Crystal & Space group & System & Theory & Remark & Computed band gap [eV] & experiment \\
\hline
rhombohedral Sc₂Se₂Te & R3m & - & r2SCAN+rVV10 & - & 0.54 & - \\
trigonal AgB₂CuH₈ & P3m1 & - & GW (G0W0 from PBE) & - & 3.77 & - \\
Sn4S3Se & Imm2 & -2% uniaxial strain along [100] & DFT (LDA) & doubtful: the k-points may have missed a band edge, or a crossing of bands & 0.17 & SnS0.75Se0.25 (alloy, orthorhombic, Pnma): smallest direct gap = 1.2 eV (film, UV-Vis transmission) \\
pyrochlore silver tantalate & Fd3̄m & (110) plane strained biaxially by -2.4% & DFT (PBE) & - & 0.94 & - \\